First-principles data

Calculations on a neutral S vacancy (site 2 of 3) in trigonal SnHfS₃Se [P3m1, No. 156] (supercell of 24 atoms) with PBE+D3(BJ) (remark: doubtful: the moment doesn't fit the electron count, so bands are partly filled on this k-mesh) yield a calculated largest gap near EF of 0.607 eV and a calculated energy of the lowest unoccupied state relative to the highest occupied state of 0.000 eV.
With HSE06@PBE, we obtain for a sheet of alpha-GeSe [Pnma] (3 layers) a CBM depth below vacuum of 3.4 eV. In the lab, GeSe (Pnma) shows an electron affinity of 4.27 eV (ionisation energy less the band gap).
Calculations on a 2D slab of monoclinic WNbN₂I₂ [Cm, No. 8] (1 ML) with DFT (LDA) (remark: doubtful: the cells may differ in a second way, such as a distortion that only some of them made, so their differences needn't come from the stated change) yield a density of electronic states g(E) within roughly 0.2 eV on either side of the Fermi level of 0.417 states/eV per atom.
Calculations on the (112̄0) face of trigonal lanthanum lutetium oxide (LaLuO₃) [P3m1, No. 156] (3.8 Å thick film) with DFT-PBE yield a calculated band gap of 2.9 eV. Experiment gives bulk LaLuO3 (perovskite, Pnma) an optical gap of 5.6 eV.
With HSE06@PBE, we obtain for a 2D slab of orthorhombic tungsten(VI) dichloride dioxide (WO₂Cl₂) [Pmc2₁, No. 26] (thickness of 2 layers) a calculated band gap of 3.3 eV. Measurements on bulk WO2Cl2 (Cc) find a band gap of 2.8 eV (UV-vis diffuse reflectance).
With DFT (LDA), we obtain for the (11-20) surface of GaAlAsSb [R3m] (6.2 Å film) an avg. NN distance rNN of 2.479 Å, a slab thickness between the outermost nuclei of 4.840 Å and a separation of the closest pair of atoms of 2.407 Å.
With rev-vdW-DF2, we obtain for tetragonal Si₂GeC [P4̄m2, No. 115] a density of electronic states g(E) within roughly 0.4 eV on either side of the Fermi level of 0.147 states/eV per atom.
With DFT-PBE, we obtain for trigonal ordered Sn₀.₄Si₀.₆C [P3m1, No. 156] a directional harmonic mean hole mass ⟨1/mh*⟩⁻¹ of 0.515 m0.
Calculations on Zr6GaTe2 [P-62m] with PET-OMat-S (machine-learned potential) yield a bulk modulus of 108 GPa.
Calculations on a neutral H vacancy in delta-TiH2 [Fm-3m] (48-atom cell) with DFT-PBEsol yield a density of electronic states g(E) within roughly 0.4 eV on either side of the Fermi level of 0.463 states/eV per atom.
With PET-MAD-S 1.6 (machine-learned potential), we obtain for the (100) surface of Hf3Ge2 [P4/mbm] (3.6 Å film) a surface energy γ of 2.3 J m-2.
With PBEsol+D3, we obtain for a Ge-on-Sb substitution in rhombohedral CuNa₄KSb₂ [R3̄m, No. 166] (1/8 substitution) (remark: doubtful) a total spin magnetic moment of the cell of 0.247 Bohr magnetons and a highest spin moment of any atom of 0.095 Bohr magnetons.